DFT results

monoclinic Sr2CuWO6 (space group C2/m)
functional: SevenNet-l3i5 (machine-learned potential)
polycrystalline shear modulus in the Voigt-Reuss-Hill approximation: 38.43 GPa
Young's modulus (Voigt–Reuss–Hill average): 102.0 GPa
Poisson's ratio (Voigt–Reuss–Hill average): 0.326
speed of sound (longitudinal, polycrystalline): 4.787 km s⁻¹
polycrystalline transverse sound velocity: 2.430 km s⁻¹
Debye characteristic temperature from elastic data: 342.8 K
measured: Sr2CuWO6 (I4/m): Debye temperature 361 K (polycrystal, calorimetric, T^3 term of the heat capacity below 10 K)

tetragonal CrCoPd6 (space group P4/mmm)
functional: PET-OMat-S (machine-learned potential)
remark: not the ground state
polycrystalline shear modulus in the Voigt-Reuss-Hill approximation: 65.49 GPa
Young's modulus (Voigt–Reuss–Hill average): 164.5 GPa
elastic stiffness constant C11: 223.8 GPa
elastic stiffness constant C12: 26.52 GPa
elastic stiffness constant C13: 85.69 GPa
elastic stiffness constant C33: 167.5 GPa

Ni3Ag7 (space group C2/m)
functional: EAM (force field)
polycrystalline shear modulus in the Voigt-Reuss-Hill approximation: 39.42 GPa
Young's modulus (Voigt–Reuss–Hill average): 106.4 GPa
Poisson's ratio (Voigt–Reuss–Hill average): 0.350
speed of sound (longitudinal, polycrystalline): 4.150 km s⁻¹
polycrystalline transverse sound velocity: 1.995 km s⁻¹
Debye characteristic temperature from elastic data: 267.2 K

Fe8GaP4 (space group I4/m)
functional: MACE-MPA-0 (machine-learned potential)
polycrystalline shear modulus in the Voigt-Reuss-Hill approximation: 59.98 GPa
Young's modulus (Voigt–Reuss–Hill average): 156.5 GPa
elastic stiffness constant C11: 193.5 GPa
elastic stiffness constant C12: 90.64 GPa
elastic stiffness constant C13: 104.8 GPa
elastic stiffness constant C33: 215.7 GPa

orthorhombic Ti2TaCo (space group Ama2)
functional: SevenNet-0 (machine-learned potential)
polycrystalline shear modulus in the Voigt-Reuss-Hill approximation: 30.79 GPa
Young's modulus (Voigt–Reuss–Hill average): 87.12 GPa
Poisson's ratio (Voigt–Reuss–Hill average): 0.415
speed of sound (longitudinal, polycrystalline): 4.803 km s⁻¹
polycrystalline transverse sound velocity: 1.832 km s⁻¹
Debye characteristic temperature from elastic data: 249.8 K

hexagonal FeNiAs (space group P-62m)
functional: SevenNet-0 (machine-learned potential)
polycrystalline shear modulus in the Voigt-Reuss-Hill approximation: 16.19 GPa
Young's modulus (Voigt–Reuss–Hill average): 46.36 GPa
elastic stiffness constant C11: 163.8 GPa
elastic stiffness constant C12: 120.4 GPa
elastic stiffness constant C13: 84.92 GPa
elastic stiffness constant C33: 128.9 GPa

tetragonal CuInBr4 (space group I-4)
functional: AM05
polycrystalline shear modulus in the Voigt-Reuss-Hill approximation: 4.21 GPa
Young's modulus (Voigt–Reuss–Hill average): 10.02 GPa
elastic stiffness constant C11: 8.47 GPa
elastic stiffness constant C12: 0.98 GPa
elastic stiffness constant C13: 5.62 GPa

tetragonal Mg2TiCd (space group P4/mmm)
functional: MACE-MPA-0 (machine-learned potential)
polycrystalline shear modulus in the Voigt-Reuss-Hill approximation: 33.19 GPa
Young's modulus (Voigt–Reuss–Hill average): 84.18 GPa
elastic stiffness constant C11: 78.79 GPa
elastic stiffness constant C12: 54.30 GPa
elastic stiffness constant C13: 47.17 GPa
elastic stiffness constant C33: 89.38 GPa

MgSiO3 perovskite
functional: MACE-MPA-0 (machine-learned potential)
polycrystalline shear modulus in the Voigt-Reuss-Hill approximation: 153.7 GPa
Young's modulus (Voigt–Reuss–Hill average): 378.8 GPa
Poisson's ratio (Voigt–Reuss–Hill average): 0.232
speed of sound (longitudinal, polycrystalline): 10.56 km s⁻¹
polycrystalline transverse sound velocity: 6.239 km s⁻¹
Debye characteristic temperature from elastic data: 1011 K
measured: shear modulus 184.2 GPa (perovskite (GdFeO3 type), Hill average), Poisson's ratio 0.224 (300 K, isotropic average from Brillouin data of Yeganeh-Haeri), longitudinal speed of sound 10.86 km/s (perovskite, 298 K, ultrasonic), transverse speed of sound 6.69 km/s (bridgmanite), Debye temperature 1094 K (perovskite, 298 K, from elastic constants, sound velocities); MgSiO3 (phase not stated): Young's modulus 90 GPa (ceramic)

triclinic KGaBr6 (space group P1), constrained to the RbGaBr6 lattice
functional: r2SCAN
polycrystalline shear modulus in the Voigt-Reuss-Hill approximation: 2.17 GPa
Young's modulus (Voigt–Reuss–Hill average): 5.66 GPa
Poisson's ratio (Voigt–Reuss–Hill average): 0.304
speed of sound (longitudinal, polycrystalline): 1.573 km s⁻¹
polycrystalline transverse sound velocity: 0.834 km s⁻¹

monoclinic MgGeTl2In2O8 (space group Cm)
functional: SevenNet-0 (machine-learned potential)
polycrystalline shear modulus in the Voigt-Reuss-Hill approximation: 22.93 GPa
Young's modulus (Voigt–Reuss–Hill average): 62.22 GPa
Poisson's ratio (Voigt–Reuss–Hill average): 0.357
speed of sound (longitudinal, polycrystalline): 3.874 km s⁻¹
polycrystalline transverse sound velocity: 1.828 km s⁻¹
Debye characteristic temperature from elastic data: 248.8 K

tetragonal Ta4Mo3W (space group P4/mmm)
functional: PET-OMAD-S (machine-learned potential)
polycrystalline shear modulus in the Voigt-Reuss-Hill approximation: 54.93 GPa
Young's modulus (Voigt–Reuss–Hill average): 152.1 GPa
elastic stiffness constant C11: 314.1 GPa
elastic stiffness constant C12: 172.0 GPa
elastic stiffness constant C13: 171.9 GPa
elastic stiffness constant C33: 314.3 GPa

rhombohedral ZnAlPSe (space group R3m)
functional: MACE-MPA-0 (machine-learned potential)
polycrystalline shear modulus in the Voigt-Reuss-Hill approximation: 32.57 GPa
Young's modulus (Voigt–Reuss–Hill average): 85.31 GPa
elastic stiffness constant C11: 125.3 GPa
elastic stiffness constant C12: 55.46 GPa
elastic stiffness constant C13: 41.97 GPa
elastic stiffness constant C33: 142.2 GPa

monoclinic Cs2NiIClBr2 (space group Pm)
functional: PET-OMat-S (machine-learned potential)
polycrystalline shear modulus in the Voigt-Reuss-Hill approximation: 4.73 GPa
Young's modulus (Voigt–Reuss–Hill average): 11.87 GPa
Poisson's ratio (Voigt–Reuss–Hill average): 0.255
speed of sound (longitudinal, polycrystalline): 2.027 km s⁻¹
polycrystalline transverse sound velocity: 1.163 km s⁻¹
Debye characteristic temperature from elastic data: 109.0 K

BiAsSe3 (space group R3m)
functional: rVV10
polycrystalline shear modulus in the Voigt-Reuss-Hill approximation: 23.13 GPa
Young's modulus (Voigt–Reuss–Hill average): 58.41 GPa
elastic stiffness constant C11: 87.07 GPa
elastic stiffness constant C12: 28.80 GPa
elastic stiffness constant C13: 26.16 GPa

orthorhombic CaCrF5 (space group Immm)
functional: SevenNet-0 (machine-learned potential)
polycrystalline shear modulus in the Voigt-Reuss-Hill approximation: 32.46 GPa
Young's modulus (Voigt–Reuss–Hill average): 85.29 GPa
Poisson's ratio (Voigt–Reuss–Hill average): 0.314
speed of sound (longitudinal, polycrystalline): 6.415 km s⁻¹
polycrystalline transverse sound velocity: 3.341 km s⁻¹
Debye characteristic temperature from elastic data: 448.7 K

tetragonal Li4Cl2IBr (space group I-4)
functional: PET-OMAD-S+D3(BJ) (machine-learned potential)
polycrystalline shear modulus in the Voigt-Reuss-Hill approximation: 6.20 GPa
Young's modulus (Voigt–Reuss–Hill average): 17.15 GPa
elastic stiffness constant C11: 28.28 GPa
elastic stiffness constant C12: 22.40 GPa
elastic stiffness constant C13: 21.85 GPa
elastic stiffness constant C33: 29.26 GPa

tetragonal PbWF6 (space group I4/m)
functional: MACE-MPA-0 (machine-learned potential)
remark: doubtful
polycrystalline shear modulus in the Voigt-Reuss-Hill approximation: 16.75 GPa
Young's modulus (Voigt–Reuss–Hill average): 44.73 GPa
elastic stiffness constant C11: 67.60 GPa
elastic stiffness constant C12: 54.16 GPa
elastic stiffness constant C13: 13.74 GPa
elastic stiffness constant C33: 109.0 GPa

CaHF (space group P4/nmm)
functional: PBEsol
polycrystalline shear modulus in the Voigt-Reuss-Hill approximation: 37.49 GPa
Young's modulus (Voigt–Reuss–Hill average): 93.92 GPa
elastic stiffness constant C11: 111.8 GPa
elastic stiffness constant C12: 48.69 GPa
elastic stiffness constant C13: 31.87 GPa

NaSrSbCl6 (space group P312)
functional: MACE-MPA-0+D3(BJ) (machine-learned potential)
polycrystalline shear modulus in the Voigt-Reuss-Hill approximation: 8.26 GPa
Young's modulus (Voigt–Reuss–Hill average): 21.64 GPa
elastic stiffness constant C11: 32.98 GPa
elastic stiffness constant C12: 17.21 GPa
elastic stiffness constant C13: 12.66 GPa
elastic stiffness constant C33: 23.73 GPa

FrKNaSb (space group P-3m1)
functional: PET-MAD-S 1.6 (machine-learned potential)
polycrystalline shear modulus in the Voigt-Reuss-Hill approximation: 9.40 GPa
Young's modulus (Voigt–Reuss–Hill average): 21.93 GPa
elastic stiffness constant C11: 25.62 GPa
elastic stiffness constant C12: 6.55 GPa
elastic stiffness constant C13: 1.54 GPa
elastic stiffness constant C33: 28.10 GPa

cubic Ti6Ga2Se (space group Fm-3m)
functional: r2SCAN
polycrystalline shear modulus in the Voigt-Reuss-Hill approximation: 42.34 GPa
Young's modulus (Voigt–Reuss–Hill average): 112.6 GPa
elastic stiffness constant C11: 159.9 GPa
elastic stiffness constant C12: 85.53 GPa
elastic stiffness constant C44: 46.15 GPa

orthorhombic Mg2Ni2Al (space group Immm)
functional: MACE-MPA-0 (machine-learned potential)
polycrystalline shear modulus in the Voigt-Reuss-Hill approximation: 41.19 GPa
Young's modulus (Voigt–Reuss–Hill average): 105.6 GPa
Poisson's ratio (Voigt–Reuss–Hill average): 0.282
speed of sound (longitudinal, polycrystalline): 5.739 km s⁻¹
polycrystalline transverse sound velocity: 3.164 km s⁻¹
Debye characteristic temperature from elastic data: 420.4 K

Hf2Sn (space group P63/mmc)
functional: SevenNet-0 (machine-learned potential)
polycrystalline shear modulus in the Voigt-Reuss-Hill approximation: 17.31 GPa
Young's modulus (Voigt–Reuss–Hill average): 49.37 GPa
elastic stiffness constant C11: 137.4 GPa
elastic stiffness constant C12: 117.6 GPa
elastic stiffness constant C13: 76.98 GPa
elastic stiffness constant C33: 184.8 GPa